DFT results

With GGA-PBEsol, we obtain for tetragonal Cu₂Mn₂AsSb (space group P4mm) (remark: not the ground state) a cell volume per atom of 15.2 Å³/atom.

Calculations on hexagonal SrAgAs (space group P6₃/mmc) with PBE+D3 yield a cell volume per atom of 24.8 Å³/atom. Measurements on SrAgAs (P63/mmc) find a volume of 24.55 Å³/atom (diffraction).

Calculations on rhombohedral Cu₂HN (space group R3m) with GGA-PBE yield a density of states within about 0.2 eV of the Fermi energy of 0.183 states/eV per atom and an average Fermi velocity of 2.015 10⁵ m/s.

With GGA-PBE, we obtain for In2NAs (space group P-4m2) a density of states within about 0.2 eV of the Fermi energy of 0.143 states/eV per atom.

Calculations on cubic SrZrO₃ (space group Pm3̄m) with LAK yield a cell volume per atom of 14.6 Å³/atom. As measured, SrZrO3 (Pnma) has a volume of 13.79 Å³/atom (diffraction).

Calculations on rhombohedral WMoS₄ (space group R3m) (under uniaxial strain of +3% in the [112̄0] direction, other dimensions fixed) with GFN1-xTB (tight binding) (remark: doubtful: it relaxed to a cell whose proportions differ from the given one's by over 8%) yield a hole conductivity effective mass (directional harmonic mean) of 0.641 m_e, an E(ε) − E(0) of 7.924 meV/atom and a uniaxial stress σ (positive in tension) of 4.782 GPa.

With r2SCAN+rVV10, we obtain for Ga2SeS (space group P-3m1) a c33 of 35.69 GPa, a c44 of 9.69 GPa and a Poisson's ratio (Voigt–Reuss–Hill average) of 0.240.

With PBE+D3(BJ), we obtain for trigonal HfSSe (space group P3m1) (under uniaxial strain of +4.5% in the [0001] direction) (remark: without LO-TO splitting) a highest phonon wavenumber at q = 0 (without LO–TO splitting) of 303 cm^-1.

With GGA-PBE, we obtain for MgNi2Sn (space group Fm-3m) a cell volume per atom of 14.8 Å³/atom. Measurements on it find a volume of 14.17 Å³/atom (diffraction).

Calculations on monoclinic Mg₃ZnCd₂S₃Se₃ (space group Cm) with GLLB-SC yield a hole conductivity effective mass (directional harmonic mean) of 0.517 m_e.

Calculations on trigonal Pb₂GeSe₃ (space group P3m1) (P3m1 ordering, 33% unlike pairs) with HSEsol (remark: doubtful: it includes the strain energy of another functional's geometry) yield an energy difference ΔE with respect to the P3̄m1 arrangement having 33% dissimilar-atom pairs of 0.147 meV/atom.

Calculations on hexagonal ZrReSe₄ (space group P6̄m2) (under uniaxial strain of +2.4% in the [112̄0] direction) with PBE+D3(BJ) yield a mean lateral strain ε_lat of -0.963 %.

Calculations on orthorhombic Nb₂O₅ (space group Pmmn) with r²SCAN yield a hole conductivity effective mass (directional harmonic mean) of 2.138 m_e.

With GGA-PBE, we obtain for IrAgCdSn (space group P21) (+1.6% biaxial strain in the (100) plane) a density of states within about 0.2 eV of the Fermi energy of 0.243 states/eV per atom, an E(ε) − E(0) of 3.412 meV/atom and a direction-averaged in-plane stress σip (positive for tension) of 1.840 GPa.

With GGA-PBE, we obtain for YGa3N4 (space group Cmmm) a cell volume per atom of 11.1 Å³/atom.

With r²SCAN, we obtain for monoclinic GeSi₃ (space group P2/m) (-0.8% isotropic strain within the (100) plane) a lowest optical phonon frequency at Γ (imaginary shown as negative) of 88.06 cm^-1.

With PBE0@PBE, we obtain for P-AuBr (+0.8% isotropic strain within the (001) plane) a computed direct band gap of 3.197 eV.

Calculations on Cu3Au-type Pd₃Sn with PBEsol+SOC yield a computed VBM–CBM gap of 0.00 eV.

Calculations on orthorhombic CrWN₂ (space group Pmm2) (under uniaxial strain of +2% in the [010] direction, other dimensions fixed) with GGA-PBEsol yield a computed VBM–CBM gap of 0.00 eV.

Calculations on Ga7Te10 (space group R32) (+2% biaxial strain in the (0001) plane) with GGA-PBE yield a strain along the (0001) plane normal of -0.591 %.

With HSE06@PBE, we obtain for a free-standing 2D crystal of MoSTe (+1% in-plane biaxial strain) (remark: doubtful) an electron affinity χ of 3.10 eV.

Calculations on monoclinic La₃NaAu₂O₆ (space group C2/m) with GGA-PBEsol yield a cell volume per atom of 19.1 Å³/atom.

With GGA-PBEsol, we obtain for hexagonal BaAlGa (space group P6̄m2) a cell volume per atom of 28.8 Å³/atom.

With GGA-PBEsol, we obtain for rhombohedral TiNbN₂ (space group R3̄m) a formation energy of -1.59 eV per atom.

Calculations on cubic NiSiC (space group F4̄3m) with GGA-PBEsol yield a computed VBM–CBM gap of 0.00 eV.

With r²SCAN, we obtain for tetragonal KLaSn₂O₆ (space group P4/mmm) a Hill shear modulus of 95.43 GPa, a Young's modulus (Voigt–Reuss–Hill average) of 240.7 GPa, a c11 of 309.0 GPa, a c12 of 84.64 GPa and a c13 of 101.1 GPa.

With PET-OMAD-S (machine-learned potential), we obtain for orthorhombic SnSiO₄ (space group Cmmm) (+1.6% isotropic strain within the (001) plane) a cell volume per atom of 10.2 Å³/atom.

With TPSS, we obtain for cubic BaSnO₃ (space group Pm3̄m) (starting from the Pm-3m structure) a computed direct band gap of 1.510 eV. In experiments on BaSnO3 (Pm-3m), the smallest direct gap is 3.5 eV (single crystal, onset of direct absorption, approximate, ellipsometry).

With PET-OMat-S (machine-learned potential), we obtain for trigonal Si₃C₂Ge (space group P3m1) a c44 of 43.56 GPa, a Poisson's ratio (Voigt–Reuss–Hill average) of 0.324, a Vickers hardness predicted by an empirical model of 8.031 GPa, an isotropic aggregate VP of 7.332 km s⁻¹, a polycrystalline transverse sound velocity of 3.740 km s⁻¹ and a Debye temperature from elastic constants of 528.3 K.

Calculations on a free-standing 2D crystal of SbScSe₂Te with GGA-PBEsol yield a lattice constant a of 3.979 Å, a mean distance to the closest neighbouring atom of 2.789 Å and a separation of the outermost nuclei along the surface normal of 6.715 Å.

With rev-vdW-DF2, we obtain for trigonal HfMoSe₄ (space group P3̄m1) (+1.5% isotropic strain within the (0001) plane) a computed VBM–CBM gap of 0.00 eV.

Calculations on TiFeO3 (space group R3c) with rVV10+U yield a maximum spin magnetic moment on a single atom of 3.758 μ_B. As measured, TiFeO3 (R-3) has an ordered moment of 4 μB (for Fe, approximate, neutron diffraction).